DFT results

With r2SCAN+rVV10, we obtain for Pb2In2S3Po2 (space group P-3m1) (+2.4% biaxial strain in the (0001) plane) a computed VBM–CBM gap of 0.23 eV.
Calculations on Ca4N2Se (space group Cmcm) with DFT (PBEsol) yield an enthalpy of formation of -1.21 eV per atom.
Calculations on FeMg6Ge2 (space group P-62m) with DFT (PBEsol) yield a net magnetic moment μ of 0.17 μ_B/atom.
With DFT (r2SCAN), we obtain for chalcopyrite CdGeP2 a C33 of 100.5 GPa, a C44 of 52.88 GPa, a ν_VRH of 0.276, a polycrystalline longitudinal sound velocity of 5.268 km/s, a polycrystalline transverse sound velocity of 2.931 km/s and an elastic-constant Debye temperature TD of 344.4 K. Experimentally, CdGeP2 (I-42d) has a Debye temperature of 340 K (chalcopyrite).
Calculations on Gd3InO (space group Pm-3m) with DFT (PBEsol) yield a lattice parameter a of 4.777 Å, a mass per unit volume of 9.179 g/cm3 and an average nearest-neighbour interatomic distance of 2.586 Å.
With DFT (PBEsol), we obtain for MnPt10 (space group C2/m) an avg. NN distance at the Pt site (12 neighbors) of 2.762 Å.
With hybrid DFT (HSE06), we obtain for Ti6In2N (space group P-3m1) (at 4.5 GPa) a V/N of 15.6 Å³/atom.
With DFT (LDA), we obtain for Ni8Ag (space group I4/mmm) an average DOS within approximately ±0.2 eV of the Fermi level of 1.835 states/eV per atom, an electron spin polarization in an energy window around EF of -79.84 % and a highest spin moment of any atom of 0.585 μB.
With DFT (r2SCAN), we obtain for Sr2Pd3ZnGe4 (space group P-4m2) an enthalpy of formation of -0.64 eV per atom.
Calculations on V10NbW (space group C2/m) (Immm-type ordering) with DFT (PBEsol) yield a V/N of 13.6 Å³/atom.
Calculations on Ir2Ni2Cu2AlGa5 (space group I4mm) with DFT (r2SCAN) yield a computed VBM–CBM gap of 0.00 eV.
With r2SCAN+rVV10, we obtain for Fr3CsBrCl3 (space group Amm2) a median of the optical transition energies of 10.85 eV.
Calculations on SnIrF6 (space group R-3) with DFT (PBEsol) yield a V/N of 14.7 Å³/atom.
With rVV10, we obtain for C20H28Br2O4 (space group P21/c) a V/N of 9.4 Å³/atom. Experiment gives it a volume of 9.72 Å³/atom (100 K, diffraction).
With PBEsol+SOC, we obtain for C4H8CuN2O4 (space group P21/c) a net magnetic moment μ of 0.05 μ_B/atom.
Calculations on LiYO2 (space group P4/nmm) (same cell size and shape as LiBiO2) with MGGAC (remark: doubtful) yield an orientationally averaged effective hole mass (harmonic average) of 3.237 m_e.
Calculations on Mg2ScNi9 (space group R-3m) ((0001) biaxial strain, ε = -1%) with DFT (PBEsol) yield a V/N of 12.3 Å³/atom.
Calculations on Ga4Al4P5As3 (space group Pmm2) (at 2 GPa) with SevenNet-0 (machine-learned potential) yield a V/N of 21.2 Å³/atom.
Calculations on MgCd2Te3 (space group Cc) (uniaxial [010] strain of +0.5%) with MACE-MPA-0 (machine-learned potential) yield a total energy per atom referenced to zero strain of 0.091 meV atom⁻¹ and a uniaxial stress (tension positive) of 0.162 GPa.
Calculations on L21 FeCo2Ga with DFT (r2SCAN) yield a V/N of 11.4 Å³/atom. As measured, it has a volume of 11.80 Å³/atom (diffraction).
With DFT (PBEsol), we obtain for RhBiSe (space group P213) ((111) biaxial strain, ε = +3%) a total energy per atom referenced to zero strain of 20.18 meV atom⁻¹ and an avg. in-plane stress (+ = tension) of 5.041 GPa.
With DFT (r2SCAN), we obtain for CoFeBi2O8 (space group Cmmm) (+0.75% biaxial strain in the (100) plane) a net magnetic moment μ of 0.39 μ_B/atom.
Calculations on Y5O (space group R-3m) with DFT (PBEsol) yield a V/N of 25.3 Å³/atom.
With DFT (r2SCAN), we obtain for CaLuSeS (space group P4mm) a V/N of 22.2 Å³/atom.